DFT results

At the DD-r2SCANH with spin-orbit coupling level, AlTeI (P63mc, #186) shows a computed band gap of 2.69 eV.
According to HSE06, LaKGeS4 (P21, #4) has a computed band gap of 3.44 eV. As measured, it has a band gap of 3.4 eV (monoclinic).
According to HSE06, RbTlH2S2 (I4/m) has a computed band gap of 2.94 eV.
According to HSE06, WNbCsO6 (Cc, #9) has a computed band gap of 4.56 eV. Measurements on WNbCsO6 (alloy, Fd-3m) find a band gap of 3.5 eV (diffuse reflectance).
At the r2SCAN+U+rVV10 level, CrInO3 (R3c, #161) shows a computed band gap of 2.21 eV.
According to HSE06, BaTeS3 (P21/m, #11) has a computed band gap of 2.50 eV.
According to HSE06, Li6MoN4 (P42/nmc) has a computed band gap of 3.92 eV.
According to DD-r2SCANH with spin-orbit coupling, BiLiO2 (C2/c, #15) has a computed band gap of 4.12 eV.
At the r2SCAN level, CaSiN2 (calcium silicon nitride) (I-42d, #122) shows a computed band gap of 4.50 eV. Experimentally, CaSiN2 (Pbca) has an optical gap of 4.5 eV (at an unstated temperature, by diffuse reflectance).
At the r2SCAN level, AuBa2Li7 (R3m, #160) shows a computed band gap of 0.00 eV.
At the HSE06 level, ZnAg4TeO6 (P3112, #151) shows a computed band gap of 1.17 eV.
At the r2SCAN level, CaBa8Te3O18 (C2/c, #15) shows a computed band gap of 4.10 eV.
At the HSE06 level, PbNb2O6 (lead niobate) (P-31m, #162) shows a computed band gap of 3.40 eV.
At the HSE06 level, CsScS2O8 (P-3, #147) shows a computed band gap of 6.80 eV.
According to HSE06, TlF (thallium monofluoride) (Fm-3m, #225) has a computed band gap of 3.06 eV.
According to HSE06, LaBiS2Cl2 (Pmn21) has a computed band gap of 2.44 eV.